DFT results

wurtzite BeTe; PBEsol on HSE06 bands+SOC; directionally averaged hole mobility at 300 K 788.4 cm² V⁻¹ s⁻¹; c-axis hole mobility at 300 K 400.6 cm² V⁻¹ s⁻¹; mobility of holes along the normal to the strained plane at T = 300 K 400.6 cm² V⁻¹ s⁻¹ [experiment: BeTe (zincblende, F-43m): hole mobility = 20 cm²/(V s) (298 K)]
ordered Zn$_{0.25}$Hg$_{0.75}$Se (space group Cm); r²SCAN; average bond length from Zn to its 4 closest atoms 2.499 Å; average bond length from Hg to its 4 closest atoms 2.668 Å
FePtPdNi$_{5}$ (space group P4/mmm); HSE; cell volume per atom 12.3 Å³ per atom
Ta$_{3}$Ru (space group Fm$\bar{3}$m); HSE; computed electronic band gap 0.00 eV
La$_{2}$S$_{3}$ (space group R$\bar{3}$); PET-MAD-S 1.6 (machine-learned potential); cell volume per atom 31.5 Å³ per atom [experiment: La2S3 (Pnma): volume = 25.78 Å³/atom (diffraction)]
ordered PtSe$_{0.25}$S$_{0.75}$ (space group I$\bar{4}$2m); r²SCAN (remark: doubtful: the cell and its end members may not have kept one structure); enthalpy of mixing ΔH$_{mix}$ from the P42/mmc end members PtS and PtSe 16.13 meV/atom
L10 MnAl, [100] axis strained by +1%, remaining dimensions unchanged; r2SCAN+rVV10; magnetization M 1.35 μB per atom
TaPt$_{5}$ (space group C2/m), biaxially strained by +3% in the (001) plane, cell otherwise fixed; EAM (force field); E(ε) − E(0) 34.05 meV/atom; mean in-plane normal stress in the tension-positive convention 10.32 GPa
Zr$_{3}$Se$_{2}$Te$_{4}$ (space group P$\bar{3}$m1); HSE03; mean density of states in a window of roughly ±0.2 eV centred on E$_{F}$ 0.222 states/eV per atom
Cr3Si-type Mo$_{3}$Sn; r²SCAN; unit-cell parameter a 5.094 Å; theoretical density 10.22 g/cm3; average nearest-neighbor distance 2.622 Å; shortest Sn nearest-neighbour distance 2.847 Å; longest Sn–neighbour distance in the first coordination sphere 2.847 Å [experiment: a = 5.094 Å (A15)]
Mg$_{3}$Cd$_{3}$Se$_{2}$Te$_{4}$ (space group P3m1), ε$_{biax}$ = -0.5% in the (0001) plane; r²SCAN; softest optical mode frequency at q = 0 (negative if unstable) 20.58 cm⁻¹; mean high-frequency relative permittivity 5.848; n$_{∞}$ (orientational average) 2.418
Be$_{2}$ZnSSe$_{2}$ (space group Cmc2$_{1}$); PBE0; computed electronic band gap 4.86 eV